{"formula": "Hf3SSe3Te2", "sg": "Cm", "case": "-1.6% biaxial strain in the (100) plane", "xc": "LDA", "density of states within about 0.2 eV of the Fermi level [states/eV per atom]": 0.135}
{"formula": "Sr2FeCuO4", "sg": "C2/m", "xc": "r²SCAN+rVV10", "calculated band gap [eV]": 1.10}
{"formula": "Pb3ZrTi2O9", "sg": "Cm", "xc": "PBEsol", "formation energy [eV per atom]": -2.46}
{"formula": "Mg2Pd2Ga", "sg": "Immm", "xc": "PET-OMat-S (machine-learned potential)", "lowest optical phonon at the zone centre (negative if imaginary) [cm⁻¹]": 50.67}
{"formula": "MnN", "sg": "I4/mmm", "case": "+2% biaxial strain in the (001) plane", "xc": "HSE06", "calculated band gap [eV]": 0.00}
{"formula": "Cr2W5", "sg": "C2/m", "case": "-2.4% biaxial strain in the (010) plane", "xc": "r²SCAN", "density of states within about 0.2 eV of the Fermi level [states/eV per atom]": 0.488, "energy relative to the unstrained cell [meV/atom]": 32.65, "mean in-plane stress, positive in tension [GPa]": -14.99}
{"formula": "YbNi2As2", "sg": "I4/mmm", "case": "+2% biaxial strain in the (100) plane, other dimensions held", "xc": "PBEsol", "remark": "doubtful: the average over energy may be far from the value at the Fermi level itself, and can even change the other way", "density of states within about 0.2 eV of the Fermi level [states/eV per atom]": 1.028}
{"formula": "K2S3", "sg": "Cmc21", "expt.": "a = 7.309, b = 9.914, c = 7.473 Å (diffraction, on the paper's own axes), density = 2.12 g/cm³ (directly measured, not X-ray density)", "xc": "PBEsol", "lattice constant a [Å]": 7.168, "lattice constant b [Å]": 10.01, "lattice constant c [Å]": 7.294, "density [g/cm³]": 2.213, "mean distance to the nearest neighbour [Å]": 2.505, "shortest distance from K to its first shell of neighbours [Å]": 3.081}
{"formula": "TiWN2", "sg": "P3m1", "xc": "PBEsol", "lattice constant a [Å]": 3.051, "lattice constant c [Å]": 11.64, "density [g/cm³]": 9.191, "mean distance to the nearest neighbour [Å]": 1.943, "shortest distance from W to its first shell of neighbours [Å]": 1.937, "longest distance from W to its first shell of neighbours [Å]": 2.082}
{"formula": "In3PAsSb", "sg": "P3m1", "xc": "PBEsol", "shear modulus (Hill average) [GPa]": 23.93, "Young's modulus (Hill average) [GPa]": 62.34, "elastic constant C11 [GPa]": 87.79, "elastic constant C12 [GPa]": 37.49, "elastic constant C13 [GPa]": 30.78, "elastic constant C33 [GPa]": 99.78}
{"formula": "Ni7CoIn4", "sg": "P-6m2", "xc": "r²SCAN", "formation energy [eV per atom]": 0.04}
{"formula": "YSc7N8", "sg": "R-3m", "xc": "PBEsol", "density of states within about 0.4 eV of the Fermi level [states/eV per atom]": 0.045}
{"formula": "GeSi5", "sg": "P-3m1", "xc": "GFN1-xTB (tight binding)", "calculated band gap [eV]": 0.48}
{"formula": "ZrV2S", "sg": "Cmcm", "case": "on the lattice of ZrTi2S", "xc": "HSE06", "density of states within about 0.2 eV of the Fermi level [states/eV per atom]": 0.404, "shear modulus (Hill average) [GPa]": 81.67, "Young's modulus (Hill average) [GPa]": 196.2, "Poisson's ratio (Hill average)": 0.202, "longitudinal speed of sound in a polycrystal [km/s]": 6.143, "transverse speed of sound in a polycrystal [km/s]": 3.756}
{"formula": "K4NiO4", "sg": "C2/m", "xc": "SCAN+rVV10", "largest spin moment on one atom [μB]": 0.951}
{"formula": "calcite-type InBO3", "case": "+2% uniaxial strain along [1-100], other dimensions held", "expt.": "unstrained InBO3 (calcite type, R-3c): band gap = 5.3 eV (powder)", "xc": "PBEsol", "calculated band gap [eV]": 2.70}
{"formula": "RbCuFeTe2", "sg": "I-4m2", "xc": "MS-PBEl", "remark": "not the ground state", "density of states within about 0.2 eV of the Fermi level [states/eV per atom]": 0.222, "spin polarisation near the Fermi level [%]": -22.97, "largest spin moment on one atom [μB]": 3.240}
{"formula": "Ni4Se", "sg": "I-42m", "case": "on the lattice of Pd4Se", "xc": "r²SCAN", "calculated band gap [eV]": 0.00}
{"formula": "InGa3Al3As7", "sg": "R3m", "case": "-2.25% biaxial strain in the (0001) plane", "xc": "PBEsol", "volume [Å³ per atom]": 22.7}
{"formula": "Ni8Mg", "sg": "I4/mmm", "xc": "r²SCAN", "formation energy [eV per atom]": 0.00}
{"formula": "HfZr2S2Te4", "sg": "Cm", "case": "+1.2% biaxial strain in the (001) plane", "xc": "r²SCAN+D3(BJ)", "lattice constant a [Å]": 20.34, "lattice constant b [Å]": 3.924, "lattice constant c [Å]": 6.541, "density [g/cm³]": 5.952, "mean distance to the nearest neighbour [Å]": 2.700, "shortest distance from Zr to its first shell of neighbours [Å]": 2.545}
{"formula": "MgCdY6Si4", "sg": "P4/mmm", "case": "on the lattice of MgCdY6Al4", "xc": "HSE06", "calculated band gap [eV]": 0.00}
{"formula": "InAl3Sb3As", "sg": "P3m1", "xc": "r²SCAN", "formation energy [eV per atom]": -0.28}
{"formula": "TlAgMnSnCl6", "sg": "R3", "xc": "HSE06", "largest spin moment on one atom [μB]": 4.565, "median energy of the optical transitions [eV]": 8.121}
{"formula": "Ag2Cd3Sn", "sg": "C2/m", "xc": "rSCAN", "calculated band gap [eV]": 0.00}
{"formula": "Hf3TaC2N2", "sg": "R-3m", "xc": "r²SCAN", "formation energy [eV per atom]": -1.52}
{"formula": "spinel Li2MoO4", "xc": "PBEsol", "shear modulus (Hill average) [GPa]": 38.44, "Young's modulus (Hill average) [GPa]": 97.87, "elastic constant C11 [GPa]": 107.3, "elastic constant C12 [GPa]": 54.17, "elastic constant C44 [GPa]": 49.25}
{"formula": "AgInPb5", "sg": "P4/mmm", "xc": "PBEsol", "density of states within about 0.2 eV of the Fermi level [states/eV per atom]": 0.505}
{"formula": "ThSi2-type YSi2", "sg": "I41/amd", "case": "+2.4% biaxial strain in the (001) plane", "xc": "HSE06", "density of states within about 0.2 eV of the Fermi level [states/eV per atom]": 0.358, "energy relative to the unstrained cell [meV/atom]": 4.660, "mean in-plane stress, positive in tension [GPa]": 1.730}
{"formula": "GaBiS", "sg": "C2/m", "case": "+1% biaxial strain in the (100) plane, other dimensions held", "xc": "HSE06+D3", "mean distance to the nearest neighbour [Å]": 2.468, "shortest distance from Bi to its first shell of neighbours [Å]": 2.694, "longest distance from Bi to its first shell of neighbours [Å]": 2.975}
{"formula": "ZnSnGePAs", "sg": "P1", "case": "+1% biaxial strain in the (001) plane", "xc": "HSE06", "calculated band gap [eV]": 0.50}
{"formula": "hexagonal GaS", "case": "at 2 GPa", "expt.": "GaS (P63/mmc) at ambient pressure: volume = 21.57 Å³/atom (diffraction)", "xc": "SevenNet-0+D3(BJ) (machine-learned potential)", "volume [Å³ per atom]": 20.2}